{"compound": "tantalum niobium oxide TaNbO5", "space_group": "Pmn21, #31", "method": "PBEsol+U", "V/N [Å^3/atom]": 13.9}
{"compound": "titanium oxide TiO2", "space_group": "P6222, #180", "method": "r2SCAN", "V/N [Å^3/atom]": 19.8, "measured": "TiO2 (P42/mnm): volume 10.41 Å³/atom (diffraction)"}
{"compound": "MnAu2 intermetallic", "space_group": "I4/mmm, #139", "system": "-1.5% biaxial strain in the (001) plane", "method": "AM05", "V/N [Å^3/atom]": 15.8}
{"compound": "cadmium cobalt fluoride CdCoF4", "space_group": "Cmmm, #65", "method": "PBEsol+U", "V/N [Å^3/atom]": 13.3}